Crystal	Symmetry	System	Theory	Result	experiment
Cr₂S₃O₁₂	R-3, rhombohedral	-	r2SCAN meta-GGA	total magnetic moment per atom 0.35 μB/atom	-
chromium boride Cr₃B₄	Immm, orthorhombic	-	optB88-vdW	ΔH_f -0.41 eV per atom	formation enthalpy -281.2 kJ/mol (orthorhombic, 298 K)
L21 AlMnCu₂	-	-	vdW-DF2	ΔH_f -0.11 eV per atom	-
fluorite-type SrCl2	Fm-3m	-	PBE+D3	calculated lowest direct bandgap 5.50 eV	band gap 7.5 eV (Cl K and L2)
La-Ti-Al compound LaTi₂Al₂₀	Fd-3m, cubic	-	RPBE	v_L 7.11 km/s; transverse sound velocity v_t 4.31 km/s; characteristic Debye temperature Θ 542 K	-
CsB₃O₅	P2₁2₁2₁, orthorhombic	r2SCAN-optimized structure	HSE06 with spin-orbit coupling	calculated band gap E_g 7.21 eV	optical gap 7.42 eV (absorption edge)
spinel In₂HgS₄	-	-	optB86b-vdW	mean atomic volume 23.5 Å^3/atom	volume 22.57 Å³/atom (diffraction)
Nb₂CAs MAX phase	-	-	revTPSS	bulk modulus B 218 GPa	bulk modulus 224 GPa (295 K, synchrotron X-ray diffraction in a diamond anvil cell to 41 GPa)
gallium tin selenide Ga₄SnSe₇	Pc, monoclinic	-	DFT (PBE)	ΔH_f -0.58 eV per atom	-
manganese zinc arsenide Mn₂ZnAs₂	P-3m1, trigonal	r2SCAN-optimized structure	PBEsol with its own U and V	m_spin(Mn) 4.26 Bohr magnetons	-
chalcopyrite ZnGeAs₂	I-42d, tetragonal	-	RPBE	v_L 4.53 km/s; transverse sound velocity v_t 2.69 km/s; characteristic Debye temperature Θ 304 K	transverse speed of sound 2.73 km/s, Debye temperature 263 K (from elastic constants)
B2 IrSc	-	-	LAK	ΔH_f -1.17 eV per atom	formation enthalpy -180 kJ/mol (give or take 0.031, by direct synthesis calorimetry)
MgCaSi₂O₆ diopside	-	-	vdW-DF2	second-order elastic constant C33 253 GPa; second-order elastic constant C44 77.3 GPa; second-order elastic constant C66 67.1 GPa	-
Eu9MgB20O41S2	P63/m	-	r2SCAN+rVV10	total magnetic moment per atom 0.78 μB/atom	-
barium gallium selenide BaGa₄Se₇	Pc, monoclinic	geometry from r2SCAN plus rVV10 nonlocal correlation	HISS	calculated lowest direct bandgap 3.00 eV	band gap 2.64 eV
strontium indium arsenide SrIn₂As₂	P6₃/mmc, hexagonal	-	PBE+D3	rigidity modulus μ of the isotropic aggregate 29.4 GPa; tensile modulus (isotropic) 73.2 GPa; isotropic transverse contraction ratio 0.245; second-order elastic constant C11 89.4 GPa; second-order elastic constant C12 26.4 GPa; second-order elastic constant C13 28.0 GPa	-